Computed values

Ta₂VSi₆(0 0 1) slab in C222, 19.6 Å thin film / vdW-DF / work function φ 3.9 eV
hexagonal Na₃Bi(0001) slab in P6₃/mmc, 5.6 Å thin film / DFT-LDA / work function φ 3.8 eV
HfPtGe₂(1 0 0) slab in Pmn2₁, 5.7 Å thin film / r2SCAN meta-GGA / work function φ 4.4 eV
La2NiSi3 in P-6m2, (11-20) surface, 8.1 Å film / DFT (PBE) / work function φ 3.6 eV
NbW(1 0 0) slab in Cmmm, 11.2 Å thin film / DFT (PBEsol) / work function φ 4.0 eV
B2 CoAl in Pm-3m, (110) surface, 8.1 Å film / DFT-LDA / work function φ 4.9 eV
C40 VSi2 in P6422, (0001) surface, 8.4 Å film / DFT (PBEsol) / work function φ 4.2 eV; vs lab value: VSi2 (P6222): work function 3.2 eV (298 K)
Ti2SiGe3 in C2, (100) surface, 6.5 Å film / r2SCAN meta-GGA / work function φ 4.3 eV
TiSe₂, two-dimensional (2D) nanosheet / DFT (PBEsol) / work function φ 5.3 eV
LiZn in Fd-3m, (001) surface, 8.9 Å film / DFT-LDA / work function φ 3.5 eV
TiSiC₂(112̄0) slab in P3m1, 4.8 Å thin film / DFT (PBE) / work function φ 4.2 eV
In3GaTe4 in I-42m, (100) surface, 16.4 Å film / DFT-LDA / work function φ 4.7 eV
TiNbSi₄(1 1 0) slab in F222, 6.3 Å thin film / r2SCAN+rVV10 / work function φ 4.3 eV
Ni₂B(1 0 1) slab in I4/mcm, 6.5 Å thin film / PBE+rVV10L / work function φ 4.9 eV
Nb in Im-3m, (110) surface, 9.2 Å film / DFT (PBE) / work function φ 4.6 eV; vs lab value: work function 4.63 eV ((110) face)
FePtGa₂(1 1 0) slab in P4/mmm, 8.4 Å thin film / DFT-LDA (remark: doubtful) / work function φ 5.2 eV